DFT results

Compound & Space group & System & Theory & Remark & Result & observed \\
\hline
TaTiSi$_{2}$ & Immm, orthorhombic & - & MACE-MPA-0 (machine-learned potential) & - & enthalpy of formation -0.39 eV/atom & - \\
AgK$_{3}$O$_{2}$ & Ibam, orthorhombic & - & DFT-r2SCAN & - & enthalpy of formation -1.05 eV/atom & - \\
Ru$_{2}$LaGeP & I4mm, tetragonal & +2% biaxial strain in the (001) plane & DFT-HSE06 & - & volume 18.0 Å3/atom & - \\
zinc-blende BP & F-43m & - & DFT-r2SCAN & - & volume 11.6 Å3/atom & volume 11.77 Å³/atom (diffraction) \\
IrCdF$_{6}$ & R$\bar{3}$, rhombohedral & - & DFT-r2SCAN & - & Voigt–Reuss–Hill shear modulus 13.34 GPa; VRH-averaged elastic modulus E 34.72 GPa; C11 38.68 GPa; C12 15.54 GPa; C13 27.88 GPa; C33 60.29 GPa & - \\
HgCa$_{2}$F$_{6}$ & Immm, orthorhombic & - & DFT-PBEsol & - & computed minimum direct energy gap 3.035 eV & - \\
Ru$_{2}$NbTa & P4/mmm, tetragonal & - & DFT-PBEsol & without LO-TO splitting & highest Γ-point phonon frequency 206 cm^-1 & - \\
TaLa$_{2}$KS$_{4}$O$_{2}$ & P$\bar{1}$, triclinic & - & DFT-r2SCAN & - & lowest zone-center optical phonon frequency (negative if imaginary) 53.14 cm^-1; relative permittivity ε$_{r}$ (electronic contribution, averaged over directions) 5.580; n$_{∞}$ (orientational average) 2.362 & - \\
AuPd2In & P4/mmm & - & DFT-HSE06 & - & computed E$_{gap}$ 0.00 eV & - \\
Ca2IrRhN2 & Pmmm & - & r2SCAN+SOC & - & volume 16.2 Å3/atom & - \\
Al4P2AsSb & Pmm2 & - & DFT-HSE06 & - & volume 23.1 Å3/atom & - \\
chalcopyrite ZnSiSb$_{2}$ & - & +1% biaxial strain in the (100) plane & DFT-HSE06 & - & computed E$_{gap}$ 1.15 eV & - \\